With DFT (r2SCAN), we obtain for InGa3P3As [No. 160] (fixed InGa3P3Sb cell) an avg. NN distance r_NN of 2.448 Å and an average of the 4 shortest interatomic distances from the As site of 2.496 Å.

Calculations on ordered Mg0.5Hg0.5S [No. 115] (-1% [100] uniaxial strain) with PBEsol on HSE06 bands + SOC yield a μ_n (directional avg., T = 300 K) of 205.4 cm² V⁻¹ s⁻¹, an electron mobility along the stress direction at 300 K of 199.0 cm² V⁻¹ s⁻¹ and a mean electron mobility transverse to the applied stress at 300 K of 208.6 cm² V⁻¹ s⁻¹.

With DFT (LDA), we obtain for CaPb4Se3S2 [No. 8] a calculated band gap E_g of 0.91 eV.

With DFT (r2SCAN), we obtain for ordered Mg0.75Zn0.25Te [No. 215] a formation energy of -0.92 eV/atom.

With rVV10, we obtain for CoBr3 [No. 12] a calculated minimum vertical band gap of 0.835 eV.

Calculations on TaO [No. 166] with PBEsol+SOC yield a density of states within about 0.2 eV of the Fermi energy of 0.436 states/eV per atom and a mean Fermi speed of 7.367 10⁵ m/s.

With r²SCAN+D3(BJ), we obtain for Hf3Se4Te2 [C2/m] (-3% biaxial strain in the (100) plane) a longest center-to-vertex distance in the Se coordination polyhedron of 2.675 Å and a strain perpendicular to the (100) plane of 3.319 %.

Calculations on ScAgSe2 [C2/m] with hybrid DFT (HSE06) yield a calculated band gap E_g of 2.04 eV.

Calculations on hexagonal CdS with hybrid DFT (HSE06) yield a calculated band gap E_g of 2.23 eV. Experimentally, it has a band gap of 2.42 eV (wurtzite, at Γ).

With DFT (PBEsol), we obtain for CaAu2Si2 [No. 69] a cell volume per atom of 18.5 Å³/atom. In the lab, CaAu2Si2 (I4/mmm) shows a volume of 18.70 Å³/atom (diffraction).

Calculations on HfSe2I2 [No. 12] with r²SCAN+D3(BJ) yield a cell volume per atom of 32.3 Å³/atom.

With DFT (r2SCAN), we obtain for Ti2AlC [No. 160] a length of lattice vector a of 3.048 Å, a c lattice constant of 20.68 Å, a density of 4.034 g/cm³, an avg. NN distance r_NN of 2.297 Å and a mean separation ⟨d⟩ between carbon and its 6 closest neighbors of 2.100 Å. As measured, Ti2AlC (211 MAX phase, P63/mmc) has a density of 4.1 g/cm³.

Calculations on Zn2SnSe2S2 [No. 5] with GW (G₀W₀@HSE06) yield a calculated band gap E_g of 2.89 eV.

With optB88-vdW, we obtain for Ba2PbSnSe3S [No. 6] a formation energy of -1.38 eV/atom.

Calculations on CrC2 [P6/mmm] (on the lattice of CrB2) with OFR2 yield a magnetization M of 0.78 Bohr magnetons per atom.

With DFT (PBEsol), we obtain for CdHg6Te7 [R3m] a cell volume per atom of 34.5 Å³/atom.

Calculations on ScZrGe2As2 [No. 99] with DFT (r2SCAN) (remark: without LO-TO splitting) yield a highest optical phonon frequency at Γ of 247 cm^-1.

Calculations on CaMoO4 [No. 63] with DFT (PBEsol) yield a G_H of 20.57 GPa, a VRH Young's modulus of 54.70 GPa, a Poisson's ratio (Hill) of 0.330, a longitudinal sound velocity v_l (polycrystalline) of 4.601 km s⁻¹ and an isotropic aggregate V_S of 2.319 km s⁻¹. Experiment gives CaMoO4 (I41/a) a shear modulus of 39.84 GPa (293 K, Hill average from single-crystal elastic constants), a Young's modulus of 103 GPa and a longitudinal speed of sound of 5.634 km/s (293 K, Hill average from single-crystal elastic constants). Experiment gives CaMoO4 (tetragonal, I41/a) a Poisson's ratio of 0.286 (single crystal, 298 K, Hill average of single-crystal constants, adiabatic, ultrasonic pulse) and a transverse speed of sound of 3.066 km/s (single crystal, 298 K, Hill average of single-crystal constants, adiabatic, ultrasonic pulse).

Calculations on Ta3Nb2W [No. 65] with WC yield a density of states within about 0.4 eV of the Fermi energy of 1.183 states/eV per atom.

With B3PW91, we obtain for half-Heusler TaIrSn a calculated band gap E_g of 2.03 eV. Experimentally, TaIrSn (F-43m) has an optical gap of 2.4 eV (diffuse reflectance).

Calculations on Ge3Se4 [No. 55] with DFT (PBEsol) (remark: without LO-TO splitting) yield a highest optical phonon frequency at Γ of 234 cm^-1.

Calculations on Pb2Sn2Se2STe [No. 8] with PET-OMat-S (machine-learned potential) (remark: without LO-TO splitting) yield a highest optical phonon frequency at Γ of 160 cm^-1.

Calculations on As2Se5 [No. 43] with hybrid DFT (HSE06) yield a calculated minimum vertical band gap of 2.765 eV.

Calculations on WSi5C6 [P3m1] with MS-B86bl yield a formation energy of -0.05 eV/atom.